r²SCAN run on CaMg2Bi2 (P-3m1) finished: volume per atom = 30 A^3/atom [measured: volume 29.57 Å³/atom (173 K, diffraction)]
PET-MAD run on ordered Cs₀.₅Rb₀.₅AlTiO₄ (P-4, tetragonal), temperature: 1200 finished: mean CLTE, 300 K to 1200 K (MD, universal potential) = 2.9 10⁻⁶/K, difference between the highest and lowest axial thermal expansion coefficients over 300–1200 K from molecular dynamics with a universal machine-learning potential = 0.2 10⁻⁶/K
r²SCAN run on Na3Mn2NiAs3 (P4/nmm) finished: crystal density = 4.36 g cm⁻³, energy relative to competing phases = 6 meV per atom, cohesive energy (E_coh) = 3.14 eV atom⁻¹, DOS at E_F = 0.25 per eV per atom
PBE run on NaS₈Zr₄ (F-43m, cubic) finished: crystal density = 3.42 g cm⁻³, energy relative to competing phases = 33 meV per atom, cohesive energy (E_coh) = 5.41 eV atom⁻¹, DOS at E_F = 0.31 per eV per atom
r²SCAN run on YCoSn (Pnma) finished: volume per atom = 21 A^3/atom
r²SCAN run on RbLi2ScF6 (R3m) finished: formation energy = -3.5 eV atom⁻¹
PBE run on PaUZn₂ (F-43m, cubic) finished: net spin moment = 1.1 Bohr magnetons per atom
PBE run on CuLiNa₂Se₂ (Ibam, orthorhombic) finished: volume per atom = 20 A^3/atom
PBE run on ReB2-type manganese diboride (P6₃/mmc, hexagonal), spin-restricted finished: theoretical E_g = 0.0 eV [measured: MnB2 (P6/mmm): band gap 0 eV (a metal, no gap)]
G0W0@r²SCAN run on Ca3In2As4 (Pnnm), gap: G0W0, wavelength: 589, thickness: 500 finished: theoretical G0W0 band gap used for the scissor correction of the spectrum = 1.07 eV
r²SCAN+D4 run on H₂SeSi (P2₁/c, monoclinic) finished: crystal density = 2.75 g cm⁻³, energy relative to competing phases = 15 meV per atom
PBE run on lanthanum(III) fluoride (LaF₃) (Pnma, orthorhombic) finished: volume per atom = 15 A^3/atom [measured: LaF3 (P-3c1): volume 13.69 Å³/atom (diffraction)]
r²SCAN run on CaZrNi4 (F-43m) finished: formation energy = -0.2 eV atom⁻¹
HSE06 run on CoNiO₆Pt₂ (Cmmm, orthorhombic) finished: net spin moment = 0.0 Bohr magnetons per atom
HSE06 run on ordered CuGa₀.₅Al₀.₅Se₂ (Pc, monoclinic) finished: theoretical E_g = 1.7 eV [measured: CuGa0.5Al0.5Se2 (alloy): band gap 2.21 eV (single crystal, 10 K, from A exciton series, wavelength-modulated reflectivity)]
HSE06 run on Br₆Ca₂La (P2₁/m, monoclinic) finished: theoretical E_g = 0.8 eV
r²SCAN+rVV10 run on AuCd₂InTe₄ (I-42m, tetragonal) finished: net spin moment = 0.0 Bohr magnetons per atom
DD-r²SCANH with spin-orbit coupling run on Pb3Mg3(TeO6)(PO4)2 (P321) finished: theoretical E_g = 5.8 eV [measured: band gap 4.96 eV (trigonal)]
r²SCAN run on GdIr2Pt3 (P6/mmm) finished: crystal density = 17.55 g cm⁻³, energy relative to competing phases = 216 meV per atom, cohesive energy (E_coh) = 6.33 eV atom⁻¹, DOS at E_F = 1.02 per eV per atom
r²SCAN+rVV10 run on BrCu₃S₃Te (R3m, rhombohedral) finished: volume per atom = 20 A^3/atom
HSE06 run on YAgS2 (I41md) finished: theoretical minimum direct band gap = 3.24 eV
PBE run on Al₂ScSi (P4/nmm, tetragonal) finished: net spin moment = 0.0 Bohr magnetons per atom
r²SCAN+rVV10 run on BiCdClO₂ (P2₁/m, monoclinic) finished: volume per atom = 19 A^3/atom [measured: volume 18.65 Å³/atom (293 K, diffraction)]
HSE06 run on Ruddlesden-Popper Fe₂O₆Sr₃ finished: bandgap calculated with the HSE06 hybrid functional = 3.25 eV